DFT results

Sr6V3MnO14 (Amm2, orthorhombic) was studied in r2SCAN meta-GGA, where its max. atomic spin moment ms equals 3.650 μ_B. CaSO4 (F-43m, cubic) (uniaxial strain ∥ [111]: +1%) was studied in r2SCAN meta-GGA, where its average volume per atom equals 25.5 Å^3/atom. Experimentally, unstrained CaSO4 (Cmcm) has a volume of 12.71 Å³/atom (diffraction).